Computed values

CSi3 (R3m), B substituting for Si (next to 1 C), 1 in 21 | GFN1-xTB (tight binding) | density of states within about 0.4 eV of the Fermi energy 0.146 states/eV per atom
niobium iron silicide Nb4FeSi (P4/mcc, no. 124), Sn at the Si position, on 1 of 4 sublattice sites | PET-OMAD-S (machine-learned potential) | energy of substitution 1.99 eV
SnGe2Te3(010) surface (Cm, no. 8), slab thickness = 8.5 Å | HSE06@PBE | electron affinity (EA) 3.74 eV
Mo4SSe4Te3 (P3m1, no. 156), neutral Se-on-S antisite defect, 48-site supercell, all Δμ = 0 relative to the elemental phases | MACE-MPA-0+D3(BJ) (machine-learned potential) | energy of formation 0.25 eV
Zr-Au compound Zr2Au (I4/mmm, no. 139), (100) face, slab thickness = 6.6 Å | DFT (PBE) | average nearest-neighbor distance 2.912 angstrom | film thickness t from the outermost nuclear positions 4.732 angstrom | min. internuclear distance 2.880 angstrom
KAg2AsO4(100) surface (I-42m, no. 121), slab thickness = 5.9 Å | r²SCAN+D4 | surface energy per unit area 0.51 J m-2
HfZrSi2O8 (I-4m2, no. 119), In at the Si position (site 2 of 2), on 1 of 8 sublattice sites | DFT (PBE) | lattice constant a 6.674 angstrom | lattice constant c 6.158 angstrom | average distance from the impurity site to the 4 nearest atoms 1.991 angstrom | relative change in volume per atom 3.106 %
LiAsF6 (R-3, no. 148) | HSE06@PBE | calculated largest energy gap near the Fermi level 7.648 eV | calculated energy separation between the highest filled and lowest empty states 7.648 eV
GaAlNP (Pmc2_1, no. 26) | rSCAN | calculated energy band gap 1.20 eV
Ru2RhNiAl4 (Pmm2), neutral Al vacancy (next to 6 Al, 2 Rh and 6 Ru), 32-atom cell | DFT (r2SCAN) | average outward displacement of the defect's nearest neighbors -0.014 angstrom | displacement d_max of the most displaced host atom 0.066 angstrom
zinc cadmium phosphide ZnCd3P8 (C222, no. 21) | DFT (PBEsol) | alloy formation enthalpy from the I4122 parent compounds CdP2 and ZnP2 3.528 meV/atom
scandium gallium nitride Sc3GaN4 (Cmmm, no. 65) | PET-OMat-S (machine-learned potential) | mean atomic volume 11.2 Å^3/atom
W2AlN (P63/mmc) | DFT (PBE) | density of states within about 0.2 eV of the Fermi energy 0.511 states/eV per atom
magnesium gallium oxide MgGa2O4 (R3m, no. 160), neutral O vacancy (site 2 of 4), 28-site supercell, all Δμ = 0 relative to the elemental phases | MACE-MPA-0 (machine-learned potential) | energy of formation 5.71 eV
zirconium titanium nitride Zr3Ti5N4 (Amm2, no. 38) | PET-OMat-S (machine-learned potential) | isotropic shear modulus μ (Hill approximation) 93.59 GPa | VRH-averaged elastic modulus E 239.8 GPa
SnGeSi2C4 (Pm, no. 6) | DFT (PBEsol) | calculated largest energy gap near the Fermi level 0.873 eV | calculated energy separation between the highest filled and lowest empty states 0.873 eV
W2Mo2S3Se5 (P3m1, no. 156) | HSEsol | calculated largest energy gap near the Fermi level 1.115 eV | calculated energy separation between the highest filled and lowest empty states 1.115 eV
NiCo2SiGe (P-6m2), Fe substituting for Ni, under +1.5% of biaxial strain in the (0001) plane (on the ordered crystal's own axes), 1 in 6 | MACE-MPA-0 (machine-learned potential) | energy of substitution 0.31 eV
Mo4S5Te3 (P3m1), Se substituting for S (site 1 of 5), 1 in 20 | DFT-LDA (remark: doubtful: it includes the strain energy of another functional's geometry) | energy of substitution 0.47 eV
CuBi2LaSe5 (P3m1), Sb substituting for Se (site 5 of 5), 1 in 20 | HSEsol | calculated largest energy gap near the Fermi level 0.453 eV | calculated energy separation between the highest filled and lowest empty states 0.000 eV
CdSiO3 (C2/m, no. 12) | MACE-MPA-0 (machine-learned potential) | mean atomic volume 10.3 Å^3/atom; vs experimental value: CdSiO3 (P21/c): volume 12.62 Å³/atom (293 K, diffraction)
Co-Cu-Al compound CoCuAl2 (P4/mmm, no. 123), (110) face, slab thickness = 6.1 Å | DFT (r2SCAN) (remark: doubtful: it includes the strain energy of another functional's geometry) | surface energy per unit area 1.77 J m-2
tetragonal WO3 (P4/ncc), (100) surface, 5.3 Å film | DFT (PBE) | ionization potential (IP) 8.47 eV
GaAl (Aem2), (100) surface, 18.3 Å film | DFT (PBEsol) (remark: doubtful: it includes the strain energy of another functional's geometry) | surface energy per unit area 0.79 J m-2
VTaO4 (Cmmm), (100) surface, 13.2 Å film | DFT-LDA (remark: doubtful: it includes the strain energy of another functional's geometry) | surface energy per unit area 1.31 J m-2
Li-Au compound LiAu3 (Fmmm, no. 69) | DFT (PBE) | calculated energy band gap 0.00 eV
zinc blende FeN(110) surface (F-43m, no. 216), slab thickness = 5.9 Å | DFT (r2SCAN) (remark: doubtful) | ionization potential (IP) 5.22 eV
Ru-In compound RuIn2 (Fddd, no. 70), neutral In vacancy, 24-atom cell, In-rich growth conditions | DFT (PBEsol) | energy of formation 1.55 eV
WS2 (P63/mmc), sheet, 2 layers | DFT-LDA | ionization potential (IP) 5.50 eV; vs experimental value: WS2 (R3m): ionisation energy 5.74 eV (film, 1 layer)
copper indium gallium oxide Cu2InGaO4 (P-3m1, no. 164) | MACE-MPA-0 (machine-learned potential) | mean atomic volume 12.9 Å^3/atom
titanium tin oxide TiSnO4 (I-4m2, no. 119), (100) face, slab thickness = 3.8 Å | rigid-ion Morse (force field) | surface energy per unit area 1.59 J m-2
CaAl2Si2-type BaCd2As2(10-11) surface, slab thickness = 10.6 Å | DFT (r2SCAN) | electron affinity (EA) 2.87 eV